Q: What does HSE give for α-PbO2-type SnO2 (Pbcn)?
A: The calculated minimum direct band gap is 3.13 eV and the calculated electronic band gap Eg with SOC included is 3.14 eV.
As measured, SnO2 (Pbcn) has a band gap of 3.74 eV (film, optical transmission).

Q: What does r²SCAN give for Pt2Be2Tl (I4/mmm)?
A: The magnetization M is 0.00 μB/atom.

Q: What does r2SCANh give for CdZnI4 (I-4)?
A: The enthalpy of formation is -0.76 eV atom⁻¹.

Q: What does r²SCAN give for LaMnB4(221) surface (Cmmm)?
A: The E_vac − EF is 3.27 eV.